Computed values

Formula; Space group; Case; Functional; Remark; Ionization potential (IP) [eV]; lab value
BiSbTe3; Cm; sheet, 2 layers; DFT (LDA); doubtful; 4.39; -
(11-20)-oriented CdZnTe2 surface; P3m1; 9.0 Å slab; PW91; -; 5.46; -
SiSn; Imm2; (100) surface, 8.4 Å film, hydrogen-capped; DFT-PBEsol; -; 4.53; -
(010)-oriented SnGeTe2 surface; Cm; 8.6 Å slab; hybrid DFT (HSE06); -; 4.69; -
Y2CoAgBi2; R3m; (11-20) surface, 4.6 Å film; DFT-PBE; -; 3.54; -
(001)-oriented Na2S surface; Pnma; 4.2 Å slab; HSE06@PBE; -; 3.76; -
Cs2TiCl3Br3; R3m; (11-20) surface, 3.7 Å film; r²SCAN+rVV10; -; 6.75; -
(110)-oriented theta-Al2O3 surface; -; 11.3 Å slab; DFT-PBEsol; -; 5.55; -
(010)-oriented Sc4AlInN6 surface; C2/m; 9.4 Å slab; DFT (LDA); -; 3.94; -
SnGeS2Se2; Pm; atomically thin sheet, 1-layer slab; PBE0@PBE; doubtful; 6.60; -
(100)-oriented rutile GeO2 surface; -; 13.3 Å slab; DFT (r2SCAN); -; 8.75; -
(110)-oriented zircon-type YAsO4 surface; -; 7.5 Å slab; DFT-PBEsol; -; 7.60; -
1T-HfS2; P-3m1; sheet, 3 layers; r²SCAN+rVV10; -; 6.66; -
2H-MoTe2; P63/mmc; atomically thin sheet, 2-layer; HSE06@PBE; -; 4.92; MoTe2 (P63/mmc): ionisation energy 4.9 eV ((0001) face, photoemission)
PbSnI4; -; sheet; DFT-PBEsol; -; 5.89; -
(11-20)-oriented InAlAsSb surface; P3m1; 6.5 Å slab; HSEsol; -; 5.50; -
AlB3N4; -; atomically thin sheet; DFT (LDA); -; 5.86; -
(11-20)-oriented BaHfS3 surface; P3m1; 6.7 Å slab; DFT-PBEsol; -; 5.42; -
(110)-oriented 3C-SiC surface; F-43m; H-passivated thin film, t = 6.2 Å; DFT (LDA); -; 5.29; -
(11-20)-oriented Y3In2N5 surface; R-3m; 3.4 Å slab; DFT-PBE; -; 3.63; -
LaTaO4; P2/c; (010) surface, 11.3 Å film; HSE06@PBE; -; 7.89; -
(100)-oriented rutile SnO2 surface; P42/mnm; 12.1 Å slab; DFT (r2SCAN); -; 8.43; SnO2 (P42/mnm): ionisation energy 8.6 eV
Ag2S; Cmcm; (010) surface, 13.9 Å film; HSE06@PBE; -; 6.71; -
chalcopyrite CuInSe2; I-42d; (110) surface, 6.1 Å film; DFT (LDA); -; 5.45; CuInSe2 (I-42d): ionisation energy 5.65 eV (single crystal, (011) face, photoelectron spectroscopy)